At the RPBE level, CdAg (Pm-3m) shows a V/N of 20.4 Å3/atom. Experiment gives it a volume of 18.46 Å³/atom (diffraction).

According to PBE+D3(BJ), SnMoSe4 (P-6m2, No. 187) has a V/N of 22.2 Å3/atom.

At the PET-MAD-S 1.6 (machine-learned potential) level, Zr6CN3 (R3) (-3% biaxial strain in the (0001) plane) shows a V/N of 14.1 Å3/atom.

According to DFT-PBEsol, Ga5P3As2 (I-4m2, No. 119) has a V/N of 21.1 Å3/atom.

At the DFT (LDA) level, tungsten trioxide (WO3) (P4/nmm, No. 129) shows a V/N of 13.6 Å3/atom. As measured, WO3 (P4/nmm) has a volume of 13.83 Å³/atom (diffraction).

At the DFT-PBE level, YBi2O4Cl (P4/mmm, No. 123) shows a V/N of 17.2 Å3/atom. Experiment gives it a volume of 16.46 Å³/atom (diffraction).

At the SevenNet-l3i5 (machine-learned potential) level, CoNi2Cu2 (R3m) (+1% biaxial strain in the (0001) plane) shows a V/N of 11.4 Å3/atom.

At the DFT-PBE level, cubic perovskite potassium manganese fluoride shows a V/N of 15.2 Å3/atom. Experiment gives KMnF3 (Pm-3m) a volume of 14.70 Å³/atom (298 K, diffraction).

According to DFT-r2SCAN, HfTiSnSiO8 (I-4m2, No. 119) (pressurized to 16 GPa) has a V/N of 10.7 Å3/atom.

At the DFT-PBEsol level, In5Al2SbAs6 (Imm2) shows a V/N of 27.4 Å3/atom.

At the DFT-PBE level, indium (In) (I4/mmm, No. 139) shows a V/N of 27.5 Å3/atom. Experimentally, it has a volume of 26.14 Å³/atom (diffraction).

According to PET-MAD-S 1.6 (machine-learned potential), Ru2PtAg (P3m1, No. 156) (pressurized to 8 GPa) has a V/N of 14.3 Å3/atom.